Calculated properties

* GdBiF6 (Pmc2_1): r²SCAN volume per atom 13.0 Å^3/atom
* CsNaFe2O4 (Pma2): r²SCAN volume per atom 17.0 Å^3/atom
* LiH2PO4·H2O (P1): r2SCAN+D4 volume per atom 8.8 Å^3/atom
* V4Cr3Sn (Im-3m): GGA-PBE volume per atom 13.6 Å^3/atom
* BaNiO3 (barium nickelate) (Pnma): GGA-PBE volume per atom 13.8 Å^3/atom; vs experiment: BaNiO3 (P63mc): volume = 13.20 Å³/atom (diffraction)
* Cu4NiO5 (Imm2): r²SCAN volume per atom 9.9 Å^3/atom
* YOs2IrB2 (Cmmm): GGA-PBE volume per atom 13.5 Å^3/atom
* C3O3N3Cl3 (trichloroisocyanuric acid) (P1): r2SCAN+D4 volume per atom 16.1 Å^3/atom
* RbNbBr8 (I-4m2): HSEsol volume per atom 48.3 Å^3/atom
* CsMoF4 (Immm): r²SCAN volume per atom 18.6 Å^3/atom
* BaRh4Ge2Sb (P4/mmm): r²SCAN volume per atom 19.7 Å^3/atom
* SrAc2O4 (R3m): r²SCAN volume per atom 18.5 Å^3/atom
* Ca2NH (calcium nitride hydride) (Fd-3m): r²SCAN volume per atom 15.9 Å^3/atom; vs experiment: volume = 16.28 Å³/atom (293 K, diffraction)
* BaPb6Ti7O21 (P4mm): r2SCAN+rVV10 volume per atom 12.6 Å^3/atom
* AlVMo2O6 (R3): r2SCAN+U volume per atom 10.6 Å^3/atom
* AsN (arsenic nitride) (Pca2_1): r2SCAN+rVV10 volume per atom 15.8 Å^3/atom
* K2LaIO6 (P63/mmc): r²SCAN volume per atom 15.5 Å^3/atom
* Lu2CuNbO6 (Pnnm): r²SCAN volume per atom 12.9 Å^3/atom
* cotunnite hafnium oxide: HSE volume per atom 9.9 Å^3/atom; vs experiment: HfO2 (P21/c): volume = 11.53 Å³/atom (diffraction)
* GdPb8Ge (Cmcm): r²SCAN volume per atom 29.5 Å^3/atom
* IrTe6Cl3 (R-3c): r2SCAN+rVV10 volume per atom 29.1 Å^3/atom
* SrAgH3 (Pm-3m): r²SCAN volume per atom 12.5 Å^3/atom
* ScMn4Al8 (I4/mmm): r²SCAN volume per atom 15.0 Å^3/atom; vs experiment: volume = 14.99 Å³/atom (diffraction)
* Li3VO4 (lithium orthovanadate) (P-43m): r²SCAN volume per atom 10.4 Å^3/atom; vs experiment: Li3VO4 (Pmn21): volume = 10.65 Å³/atom (diffraction)